Simulation summary

| compound | symmetry | case | theory | remark | result | experimental value |
|---|---|---|---|---|---|---|
| TiZr2N3 | P2_1/m | +2% biaxial strain parallel to (010) | SevenNet-0 (machine-learned potential) | - | mean atomic volume 12 Å^3/atom | - |
| GeSi3 | P2/m | - | GFN1-xTB (tight binding) | without LO-TO splitting | ω_max(Γ) 443 cm⁻¹ | Si0.75Ge0.25 (diamond-type random alloy, Fd-3m): highest zone-centre phonon 502 cm⁻¹ (film, 300 K, Raman scattering) |
| NiPtMo2 | Pmmm | - | PET-OMat-S (machine-learned potential) | without LO-TO splitting | ω_max(Γ) 224 cm⁻¹ | - |
| cubic gallium phosphide | - | - | AM05 | doubtful: it includes the strain energy of another functional's geometry | total energy with respect to the R-3m structure -127.2 meV atom⁻¹ | - |
| NiCoGeSi | Pmc2_1 | - | DFT-LDA | - | mean atomic volume 12 Å^3/atom | - |
| CoMn3Cs2F12 | R-3m | - | PBE+U | - | magnetic moment per atom 0.6 μ_B/atom | - |
| Na2AgBi3S6 | C2/m | - | DFT (PBE) | - | effective mass of electrons 0.24 m_0 | - |
| MnMgC2O6 | R-3 | - | DFT (PBEsol) | - | mean atomic volume 10 Å^3/atom | - |